First-principles data

- cubic Li3Bi in No. 225: DFT-r2SCAN volume 18.8 Å³ per atom
- rock-salt BaS in No. 225: DFT-r2SCAN volume 33.1 Å³ per atom [lab value: volume 32.58 Å³/atom (diffraction)]
- Hg4CdTe5 in P3m1: r²SCAN+rVV10 volume 34.8 Å³ per atom
- MnP-type IrSi in No. 62: DFT-PBEsol volume 14.0 Å³ per atom [lab value: volume 13.99 Å³/atom (diffraction)]